At the TPSS level, PbSn (space group Pmma) shows a calculated energy band gap of 0.0 eV.
At the DFT (PBEsol) level, Al5 C3 N1 (space group P6$_{3}$mc) (biaxial ε$_{∥}$ = -2%, (0001) plane) shows an E(ε) − E(0) of 12.89 meV per atom and an average in-plane stress (σ$_{xx}$ + σ$_{yy}$)/2 (tensile > 0) of -9.492 GPa.
At the PET-OMAD-S (machine-learned potential) level, Al1 Bi1 Te3 (space group P2$_{1}$/m) shows an atomic volume of 31 Å³/atom.
According to DFT (PBEsol), Bi1 Lu2 O6 Sb1 (space group R3) (biaxial ε$_{∥}$ = +1%, (0001) plane) (remark: doubtful) has a lattice constant c of 14.92 Å and a lattice strain perpendicular to the (0001) planes of -0.036 %.
At the DFT (PBEsol) level, Ag1 Ga2 Li1 Se4 (space group I-4) (remark: doubtful) shows a static dielectric constant κ of 10.
According to r2SCAN meta-GGA, In2AlAs2Sb (space group I-4m2) (at 4.5 GPa) (remark: without LO-TO splitting) has a highest Γ-point phonon frequency of 350 cm^-1.
At the vdW-DF-cx level, Al2 Cd2 Ga1 (space group P2/m) (remark: doubtful: it includes the strain energy of another functional's geometry) shows a ΔH$_{f}$ of 0.1 eV atom⁻¹.
In the lab, CuI (F-43m) shows a highest zone-centre phonon of 133 cm⁻¹ (single crystal, 80 K, Raman). According to PBEsol+SOC, gamma-CuI (space group F-43m) (remark: without LO-TO splitting) has a highest Γ-point phonon frequency of 144 cm^-1.
At the DFT (PBEsol) level, Al3 Mo2 (space group P4/m) shows a second-order elastic constant C$_{33}$ of 238.5 GPa, a second-order elastic constant C$_{44}$ of 117.9 GPa, an isotropic Poisson ratio (VRH) of 0.274, a polycrystalline longitudinal elastic wave velocity v$_{l}$ of 6.786 km s⁻¹, a polycrystalline transverse sound velocity of 3.786 km s⁻¹ and an elastic-constant Debye temperature T$_{D}$ of 509.4 K.
According to r2SCAN50, As1 Ga2 P1 Se6 Te2 (space group P1) has a calculated minimum vertical band gap of 3.415 eV.
At the r2SCAN meta-GGA level, Bi1 Ca2 Li2 Sb1 (space group P-6m2) shows an atomic volume of 25 Å³/atom.
At the DFT (PBEsol) level, Al1 O8 Sc1 Ta2 (space group P2/m) shows a static dielectric constant κ of 52.
According to DFT (PBEsol), Cu2 Mn1 Ni1 (space group I4/mmm) has a ΔH$_{f}$ of 0.0 eV atom⁻¹.
According to AM05, stannite Ag₂ZnGeS₄ has a m$_{e}$* of 0.13 m_0.
In experiments on BN (phase not stated), the band gap is 6.4 eV (300 K, indirect). At the GW (G₀W₀@PBE) level, boron nitride (space group P6$_{3}$/mmc) (NiAs-type starting geometry) shows a calculated energy band gap of 2.0 eV.
At the HISS level, Ag3 Au1 Sn2 (space group P-3m1) shows a calculated energy band gap of 0.0 eV.
At the r2SCAN+SOC level, As1 Bi3 K1 Rb3 Sr4 (space group I4mm) shows a ΔH$_{f}$ of -0.9 eV atom⁻¹.
In experiments on Ga3AlN4 (alloy, P63mc), the band gap is 3.95 eV (film, 106 nm, 300 K, spectroscopic ellipsometry). At the DD-r2SCANH level, Ga3AlN4 (space group P3m1) (+2.4% biaxial strain in the (0001) plane) shows a calculated minimum vertical band gap of 3.789 eV.
According to r2SCAN+SOC, Ca1 Pt4 Y3 Zn2 (space group C2) (same cell size and shape as CaY$_{3}$Pt$_{4}$Cd$_{2}$) has a D(E) averaged from about 0.2 eV below to about 0.2 eV above E$_{F}$ of 0.501 states/eV per atom.
According to r2SCAN meta-GGA, Al1 O3 Sb1 (space group R3m) (remark: doubtful: two programs disagree under PBEsol) has a calculated density of 5.761 g/cm3.
According to MACE-MPA-0 (machine-learned potential), Pt1 Rh1 Si1 (space group F-43m) has a lowest zone-center optical phonon frequency (negative if imaginary) of 202.1 cm^-1.
According to HSE06 hybrid DFT, W2N (space group P63/mmc) (+1.6% biaxial strain in the (0001) plane, other dimensions held) has a D(E) averaged from about 0.2 eV below to about 0.2 eV above E$_{F}$ of 0.438 states/eV per atom, an E(ε) − E(0) of 17.43 meV per atom and an average in-plane stress (σ$_{xx}$ + σ$_{yy}$)/2 (tensile > 0) of 13.91 GPa.
At the HSE06 hybrid DFT level, Ca1 Ga1 Si1 Zn2 (space group I-4m2) shows a calculated energy band gap of 0.0 eV.
According to optB88-vdW, Pt3 Sr1 Zn2 (space group P6/mmm) has a calculated energy band gap of 0.0 eV.
According to PET-OMAD-S (machine-learned potential), Ag4 In3 La2 Zn1 (space group Amm2) (sheared by +6.75% between the [100] and [010] axes) has an E(ε) − E(0) of 6.012 meV per atom and a shear component of the stress tensor of 1.222 GPa.
At the DFT-LDA level, Na1 O3 Os1 (space group R-3c) (remark: doubtful: it includes the strain energy of another functional's geometry) shows a ΔH$_{f}$ of -1.6 eV atom⁻¹.
According to r2SCAN meta-GGA, S1 Sc4 Se5 (space group Pm) has an atomic volume of 24 Å³/atom.
At the DFT (PBEsol) level, YScInN3 (space group I4mm) shows a calculated minimum vertical band gap of 0.585 eV.
According to DFT (PBEsol), Bi1 Ge2 Sb1 Se5 (space group Cm) (remark: without LO-TO splitting) has a highest Γ-point phonon frequency of 187 cm^-1.
According to r2SCAN-L, V2Al (space group Cmcm) has an atomic volume of 14 Å³/atom.
According to SG4, Rb2K2Sr3CaSb4 (space group Fmm2) (remark: doubtful) has a directionally averaged hole effective mass (harmonic mean) of 0.968 m_0.
According to DFT (PBEsol), Ni5 Zr1 (space group Cmmm) (ε_[010] = +0.8%, uniaxial) has an atomic volume of 12 Å³/atom.